Task: estimate the HSE06 result for Mg<sub>2</sub>Sc<sub>6</sub>N (space group Fm-3m).
Answer: compression modulus 65 GPa

Q: What does PBEsol give for RuPt2Ni2Co5 (space group P4mm)?
A: The ρ is 12.66 g/cc, the mean nearest-neighbour (NN) spacing is 2.441 Å, the cell parameter a is 2.970 Å, the unit-cell parameter c is 13.44 Å and the mean distance between the cobalt site and the 14 closest atoms is 2.659 Å.

Q: What does MACE-MPA-0 (machine-learned potential) give for Sr2PtO4 (space group Cmmm)?
A: The VRH shear modulus G is 37.06 GPa, the isotropic Young's modulus in the Voigt–Reuss–Hill (VRH) scheme is 96.84 GPa, the VRH Poisson's ratio is 0.307, the longitudinal sound speed in the polycrystalline material is 4.685 km/s, the v<sub>t</sub> (polycrystal) is 2.474 km/s and the elastic Debye temperature θ<sub>D</sub> is 320.1 K.

Task: estimate the SevenNet-l3i5 (machine-learned potential) result for Sr<sub>2</sub>Ta<sub>2</sub>O<sub>7</sub> (space group Cmc2<sub>1</sub>) (uniaxially strained by -1.5% along [010]).
Answer: volume 14.3 Å3/atom
As measured, unstrained Sr2Ta2O7 (Cmc21) has a volume of 13.84 Å³/atom (diffraction).

Q: What does HSE06 give for In<sub>4</sub>Ga<sub>3</sub>P<sub>3</sub>As<sub>4</sub> (space group R3m) (at p = 4.5 GPa)?
A: The calculated band gap is 1.07 eV.

Task: estimate the MACE-MPA-0 (machine-learned potential) result for Ba<sub>2</sub>FeF<sub>6</sub> (space group I4/mmm) (remark: doubtful: it relaxed to a cell whose proportions differ from the given one's by over 8%).
Answer: volume 16.6 Å3/atom

Task: estimate the r²SCAN+D4 result for orthorhombic HgO.
Answer: calculated band gap 1.39 eV
When HgO (Pnma) is measured, the band gap is 2.19 eV (photoconductivity).

Task: estimate the PET-OMat-S (machine-learned potential) result for SrAg<sub>2</sub>AlSe<sub>4</sub> (space group I222).
Answer: VRH shear modulus G 16.39 GPa, isotropic Young's modulus in the Voigt–Reuss–Hill (VRH) scheme 43.59 GPa, VRH Poisson's ratio 0.330, longitudinal sound speed in the polycrystalline material 3.490 km/s, v<sub>t</sub> (polycrystal) 1.758 km/s and elastic Debye temperature θ<sub>D</sub> 199.9 K

Q: What does r²SCAN give for Rb<sub>2</sub>SeCl<sub>4</sub>Br<sub>2</sub> (space group I4/mmm)?
A: The volume is 30.0 Å3/atom.

Q: What does PBEsol give for zinc-blende AlN (at p = 12 GPa)?
A: The volume is 10.0 Å3/atom.
When AlN (P63mc) at ambient pressure is measured, the volume is 10.43 Å³/atom (diffraction).

Task: estimate the WC result for cubic WCdBa₂O₆ (space group Fm3̄m, cubic) (same cell size and shape as Ba₂ZnWO₆).
Answer: calculated lowest direct band-gap energy E<sub>dir</sub> 3.179 eV

Q: What does MS1 give for Na2Zn2AsP (space group P-4m2)?
A: The calculated lowest direct band-gap energy E<sub>dir</sub> is 0.566 eV.

Q: What does HSE06 give for Be<sub>2</sub>Hf (space group P6/mmm) (uniaxially strained by +1.5% along [11-20])?
A: The electronic DOS in a window of about ±0.2 eV centered on the Fermi energy is 0.385 states/eV per atom, the average Fermi velocity is 6.978 10⁵ m/s, the E(ε) − E(0) is 2.330 meV/atom and the axial stress under uniaxial loading (tensile positive) is 3.639 GPa.

Task: estimate the r²SCAN+SOC result for Nb<sub>4</sub>Mo<sub>8</sub>IrRh<sub>3</sub> (space group Cm) (ε<sub>biax</sub> = -3% in the (001) plane).
Answer: calculated band gap 0.00 eV

Task: estimate the optB88-vdW result for Ta<sub>2</sub>AlSe<sub>2</sub> (space group R-3m).
Answer: electronic DOS in a window of about ±0.2 eV centered on the Fermi energy 0.465 states/eV per atom

Task: estimate the r²SCAN result for D019 WCo<sub>3</sub> (space group P6<sub>3</sub>/mmc) (ε<sub>biax</sub> = +1.2% in the (0001) plane) (remark: doubtful).
Answer: E(ε) − E(0) 6.273 meV/atom and average in-plane stress (tensile positive) 7.071 GPa